According to GFN1-xTB (tight binding), C2Ge5Si5 (P3m1, No. 156) has a B0 of 91 GPa.

At the PBE+D3(BJ) level, Cd2AsI (P3m1) shows a B0 of 28 GPa.

At the PET-OMAD-S (machine-learned potential) level, WMoGe2Si2 (Cm) shows a B0 of 193 GPa.

At the PBE+D3(BJ) level, alpha-SnO (P4/nmm) shows a B0 of 42 GPa. Experiment gives SnO (P4/nmm) a bulk modulus of 35 GPa (powder, energy-dispersive X-ray diffraction under pressure).